DFT results

compound; symmetry; system; measured; functional; remark; result
In4AlP3As2(11-20) surface; R3m, #160; 8.3 Å thick; -; PET-OMat-S (machine-learned potential); -; surface energy 0.50 J/m2
Al3InP2Sb2(010) surface; Cm, #8; 10.6 Å thick; -; DFT (PBEsol); -; electron affinity χ 4.24 eV
RuBr3; P63/mcm; -; -; PBE+D3(BJ); -; DOS near EF (about ±0.4 eV) 0.601 states/eV per atom
Cs2AuCuO2 (cesium gold copper oxide); C2/m, #12; (010) surface, 8.7 Å thick; -; PBEsol+U; -; electron affinity χ 1.21 eV
InSb3Te6; R3m, #160; I atom occupying a Te lattice site (I(Te)) (site 2 of 6), on 1 of 24 sublattice sites; -; DFT-LDA; doubtful: it includes the strain energy of another functional's geometry; ΔE_sub -0.46 eV
Sr2HfTiO6; I4/m; (100) surface, 11.2 Å film; -; DFT (PBE); -; electron affinity χ 3.27 eV
zinc-blende SiGe; F-43m; (110) surface, 9.8 Å film, hydrogen-capped; -; DFT (PBE); -; ionization energy 4.53 eV
CaAs3; C2/m; -; CaAs3 (P-1): volume 22.86 Å³/atom (diffraction); DFT (PBEsol); -; volume 22.2 Å³ per atom
PtNiAl3 intermetallic; P3m1, #156; Mn atom occupying a Ni lattice site (Mn(Ni)), on 1 of 6 sublattice sites; -; SCAN; doubtful: it includes the strain energy of another functional's geometry; ΔE_sub 1.68 eV
C49 TiSi2; Cmcm, #63; -; TiSi2 (Fddd): volume 14.14 Å³/atom (diffraction); MACE-MPA-0 (machine-learned potential); -; volume 14.3 Å³ per atom
Zr10CuAuSn6; P-31m; -; -; DFT (PBE); -; volume 21.7 Å³ per atom
Ge3Si3N8; Pm, #6; neutral Si antisite on the Ge site (Si(Ge)) (site 1 of 3), supercell of 28 atoms; -; B3LYP; -; "calculated max. energy gap near EF 5.380 eV; calculated ε(lowest unoccupied) − ε(highest occupied) 5.380 eV"